* IrMo3V4 in P4/mmm: OFR2 reflectance at 589 nm 63.59 %, refractive index at 589 nm 3.462, extinction coefficient at 589 nm 4.258, refractive index at 193 nm 0.841, extinction coefficient at 193 nm 2.788
* Al5Cu2Ni2Rh in P4mm: SevenNet-l3i5 (machine-learned potential) volume 12.9 Å³ per atom
* BaFeHfLaO6 in I-4: HSE06 (remark: not the ground state) theoretical band gap 3.30 eV
* CoPd2Cu3Sn6 in P3m1: r2SCAN volume 18.8 Å³ per atom
* Ba3IrO6 in C2/m, +2.4% biaxial strain in the (010) plane: SCAN largest spin moment on one atom 1.619 μB
* MnNa2Se4Sn in I-4, under uniaxial strain of +1.2% in the [001] direction: PBEsol+DMFT largest lasting moment of a d shell in the paramagnet 4.739 μB, largest instantaneous moment of a d shell 4.768 μB
* C4Cl6Ge2O4Ru in P21/c: HSE06+D3 theoretical band gap 4.39 eV
* MoRh in P4/mmm, -0.8% biaxial strain in the (001) plane: r2SCAN theoretical band gap 0.00 eV [measured: unstrained MoRh (phase not stated): band gap 0 eV (a metal, no gap)]
* Ba4O8SnW in P4/mmm: SCAN volume 15.9 Å³ per atom
* O3PbV in P2_1/m, ↑↓↑↓ spin stacking of (010) planes: optB88-vdW theoretical smallest direct gap 0.568 eV
* Ba3CdO4 in Cmmm: PBEsol formation energy -2.17 eV per atom
* C4H8I4Sn in P-421c, +0.5% biaxial strain in the (110) plane: DD-r2SCANH theoretical band gap 5.62 eV
* Ca2MgHg4Ga3 in P-4m2: HSE06 density of states within about 0.2 eV of the Fermi level 0.333 states/eV per atom
* Ca2Pb3O8 in C2/m: r2SCAN (remark: doubtful) hole mass (harmonic mean over directions) 3.813 m_e
* Co2GdGe2 in I4/mmm, sheared by +1.5% between the [001] and [100] axes: PBEsol+U net magnetic moment 0.00 μB per atom
* F6KMnV in P312, ε_biax = -3% in the (0001) plane: SCAN net magnetic moment 0.78 μB per atom
* F5GaSn in Immm: SevenNet-l3i5 (machine-learned potential) volume 16.3 Å³ per atom
* CGa2NY6 in P4/mmm: LAK density of states within about 0.2 eV of the Fermi level 0.302 states/eV per atom
* Zn4SeTe3 in Cmmm: PBEsol formation energy -0.20 eV per atom
* cubic indium mononitride, sheared by +6.75% between the [110] and [001] axes: r2SCAN+D3(BJ) energy relative to the unstrained cell 18.50 meV/atom, shear stress 5.711 GPa
* scheelite-type PbWO4 in I41/a: HSE06 volume 15.3 Å³ per atom [measured: volume 14.91 Å³/atom (diffraction)]
* Al3Ge2Mn3Si in Aem2: r2SCAN mean electron effective mass 1.02 electron masses
* FeInRhZr in F-43m: r2SCAN density of states within about 0.2 eV of the Fermi level 0.183 states/eV per atom, mean Fermi velocity 2.291 10⁵ m/s, shear modulus (Hill average) 94.87 GPa, Young's modulus (Hill average) 241.6 GPa, elastic constant C11 290.4 GPa, elastic constant C12 121.5 GPa
* Ag2AlGaMg12 in Cmmm, ε_biax = +0.5% in the (001) plane: PBEsol longest distance from Al to its first shell of neighbours 3.227 Å, strain normal to the (001) plane -0.720 %
* zircon-type LuVO4 in I41/amd, -0.5% uniaxial strain along [110]: HSE06 theoretical band gap 4.44 eV [measured: unstrained LuVO4 (I41/amd): band gap 3.8 eV (single crystal)]
* CdCl6Sn in P312: PBEsol+D3 elastic constant C33 67.33 GPa, elastic constant C44 18.21 GPa, Poisson's ratio (Hill average) 0.324, longitudinal speed of sound in a polycrystal 4.106 km/s, transverse speed of sound in a polycrystal 2.097 km/s, elastic Debye temperature 244.3 K
* Br6CoRu in C2/m: HSE06 largest spin moment on one atom 1.548 μB
* Cd2GeSe4 in I-42m: vdW-DF-cx mean electron effective mass 0.15 electron masses
* AgBaScSe3 in P2_1/m, ε_biax = +0.8% in the (001) plane: HSE06 theoretical smallest direct gap 1.640 eV
* InPt2U in I4/mmm, ε_biax = +1% in the (001) plane: LDA (VWN) theoretical band gap 0.00 eV
* SnGeCSi5 in P222: PET-MAD-S 1.6 (machine-learned potential) volume 18.9 Å³ per atom
* Mn4SSe3 in P-43m: PBEsol+DMFT (remark: not the ground state) theoretical band gap 1.11 eV